{"compound": "LiAs", "space_group": "P21/c, #14", "method": "r2SCAN", "volume [Å³ per atom]": 18.1, "expt.": "volume 18.01 Å³/atom (diffraction)"}